Calculations on TiCl4 (#14) with optB88-vdW yield a mean atomic volume of 28.9 Å^3/atom. In experiments on it, the volume is 29.62 Å³/atom (150 K, diffraction).
With optB88-vdW, we obtain for TlAgTe2 (#119) a mean atomic volume of 30.1 Å^3/atom. As measured, it has a volume of 29.23 Å³/atom (diffraction).
With PBE+D3, we obtain for filled skutterudite CeFe4P12 (#204) a mean atomic volume of 13.4 Å^3/atom.
Calculations on Cu2O(SO4) (#12) with BLYP yield a mean atomic volume of 13.1 Å^3/atom. Experimentally, it has a volume of 11.94 Å³/atom (diffraction).
Calculations on ZrSiS (#129) with r2SCAN+D3 yield a mean atomic volume of 16.8 Å^3/atom. Experimentally, ZrSiS (P4/nmm) has a volume of 16.95 Å³/atom (diffraction).
Calculations on cubic perovskite CsSnCl3 with PBE yield a mean atomic volume of 35.7 Å^3/atom. In experiments on it, the volume is 33.35 Å³/atom (diffraction).
With r2SCAN+D4, we obtain for CdI2-type TiTe2 a mean atomic volume of 27.7 Å^3/atom. Measurements on it find a volume of 26.76 Å³/atom (diffraction).
With LDA, we obtain for ZnSeO3 (#61) a mean atomic volume of 12.7 Å^3/atom. Experiment gives ZnSeO3 (Pbca) a volume of 13.40 Å³/atom (diffraction).